Simulation summary

Q: What does revPBE+D3 give for antimony selenoiodide (SbSeI) in Pnma, no. 62 (remark: without LO-TO splitting)?
A: The highest zone-center phonon frequency is 208 cm⁻¹.
As measured, SbSeI (Pnma) has a highest zone-centre phonon of 207 cm⁻¹ (film, Raman).

Q: What does vdW-DF-cx give for CsGeI3 in R3m?
A: The volume is 41.0 Å³ per atom.
Experimentally, it has a volume of 42.79 Å³/atom (293 K, diffraction).

Task: estimate the PBE0 result for RbAg2SbS4 in P3221.
Answer: formation energy -0.49 eV per atom

Task: estimate the r²SCANh result for iridium (Ir).
Answer: bulk modulus 396 GPa
When Ir (Fm-3m) is measured, the bulk modulus is 355 GPa (fcc, 300 K).

Q: What does rVV10 give for B27 titanium monosilicide?
A: The volume is 15.0 Å³ per atom.

Task: estimate the optB86b-vdW result for thorium(IV) nitride (Th₃N₄) in R3̄m, no. 166.
Answer: formation energy -1.78 eV per atom
When it is measured, the formation enthalpy is -309 kcal/mol (298 K).

Q: What does DFT (PBE) give for α-manganese(II) orthosilicate?
A: The spin moment of Mn is 4.14 μB.
In the lab, it shows an ordered moment of 4.33 μB (tephroite, single crystal, for Mn, 20 K, M2 site, antiferromagnetic component, in applied magnetic field, polarized neutron diffraction).

Q: What does PBE0 give for Ba₃ThSe₇ in Imm2, no. 44?
A: The lattice constant a is 5.841 Å, the lattice constant b is 12.538 Å and the lattice constant c is 9.599 Å.

Task: estimate the RPBE result for ScCo₂ in Fd3̄m, no. 227.
Answer: lattice constant a 6.970 Å
When it is measured, a = 6.921 Å (C15 Cu2Mg type).

Task: estimate the PBE+D3 result for CaC2-type lutetium dicarbide.
Answer: volume 12.5 Å³ per atom

Q: What does r²SCAN, corrected for spin-orbit coupling give for LuAu2 in I4/mmm?
A: The formation energy is -0.93 eV per atom.

Q: What does r²SCAN+rVV10 give for Ba2EuSbO6 in Fm-3m?
A: The calculated least direct gap is 0.54 eV.

Task: estimate the vdW-DF-cx result for RuIn₃ in P4₂/mnm, no. 136.
Answer: lattice constant a 6.998 Å and lattice constant c 7.239 Å
In the lab, it shows a = 7.003, c = 7.247 Å (diffraction).

Task: estimate the PBEsol, Reuss's bound at 300 K, on the crystal relaxed again in that result for rock-salt lithium iodide.
Answer: bulk modulus 18 GPa
Measurements on it find a bulk modulus of 17.26 GPa (298 K, isothermal).

Q: What does rev-vdW-DF2 give for CaCl2-type calcium bromide?
A: The volume is 32.2 Å³ per atom.
Measurements on it find a volume of 32.74 Å³/atom (diffraction).

Task: estimate the G₀W₀@r²SCAN, plus r²SCAN's shift by spin-orbit coupling result for Rb₄Ge(P₂Se₆)₂ in Pca2₁, no. 29 (geometry: r2SCAN-rVV10).
Answer: calculated band gap 2.75 eV
Measurements on Rb4Ge(P2Se6)2 (orthorhombic) find a band gap of 2.0 eV.